DFT results

| compound | symmetry | case | method | remark | static k value | experiment |
|---|---|---|---|---|---|---|
| titanium oxide (TiO₂) | #180 | - | r2SCAN+D3(BJ) | - | 7.7 | TiO2 (tetragonal): static permittivity 100 (at 1 MHz) |
| ordered Ge₀.₅Si₂.₅N₄ | #82 | - | GGA-PBEsol | - | 9.9 | - |
| α-cristobalite SiO₂ | #92 | ε_biax = +2% in the (100) plane, all other strains zero | GGA-PBEsol | - | 3.9 | unstrained SiO2 (cristobalite, P41212): static permittivity 3.81 (ceramic, microwave frequency) |
| CaB2SnO6 | R-3 | at 3 GPa | GGA-PBEsol | - | 9.1 | - |
| fluorite CdF₂ | #225 | +2.4% isotropic strain within the (111) plane | GGA-PBE | - | 10.0 | unstrained CdF2 (cubic fluorite, Fm-3m): static permittivity 8 (radio-frequency impedance) |
| Ge3Si3N8 | C2 | +2.4% uniaxial strain along [001], other dimensions held | GGA-PBEsol | - | 10.7 | - |
| CsCl | Pm-3m | -3% biaxial strain in the (110) plane | LDA | - | 6.8 | unstrained CsCl (Pm-3m): static permittivity 7.2 (table mostly at 300 K) |
| ordered Mg₀.₅Cd₀.₅Te | #156 | -1.5% isotropic strain within the (0001) plane | GGA-PBEsol | - | 9.3 | - |
| half-Heusler HfPtGe | - | - | LDA | - | 20.1 | - |
| rutile HfO2 | P42/mnm | - | GGA-PBEsol | - | 26.1 | HfO2 (phase not stated): static permittivity 25 (298 K) |
| SnZnS2 | Cm | - | PBE+D3(BJ) | - | 20.1 | - |
| ordered Ga₀.₇₅Al₀.₂₅N | #215 | - | GGA-PBEsol | - | 9.9 | - |
| Ca3AsSb | Pmm2 | +2% biaxial strain in the (001) plane, other dimensions held | GGA-PBE | doubtful | 11.8 | - |
| lithium platinum oxide (Li₈PtO₆) | #148 | under 10 GPa | GGA-PBEsol | - | 8.5 | - |
| Cs2KYF6 | Fm-3m | - | LDA | - | 20.0 | - |
| LaScY2O6 | R3 | on the lattice of LaScBi2O6 | GGA-PBE | - | 41.6 | - |
| MgGeP2 | I-42d | on the lattice of MgSiP2 | GGA-PBE | doubtful | 11.5 | - |
| wurtzite ZnS | #186 | -1% isotropic strain within the (0001) plane | GGA-PBE | - | 9.0 | unstrained ZnS (ZnS type): static permittivity 8.3 |
| ordered Mg₀.₂₅Zn₀.₇₅O | #156 | +2% isotropic strain within the (0001) plane | GGA-PBEsol | doubtful | 9.3 | - |
| MgZnO2 | R-3m | - | r²SCAN | - | 15.8 | - |
| sodium magnesium phosphide (NaMgP) | #186 | +1.5% isotropic strain within the (0001) plane | LDA | doubtful | 11.4 | - |
| MgZn₂S₂Se | #44 | - | GGA-PBEsol | - | 8.6 | - |
| ZrO2 | Pca21 | - | GGA-PBE | - | 28.7 | ZrO2 (phase not stated): static permittivity 25 (approximate value) |
| 3R-WS2 | R3m | -2.25% biaxial strain in the (0001) plane | r2SCAN+D3(BJ) | - | 10.5 | - |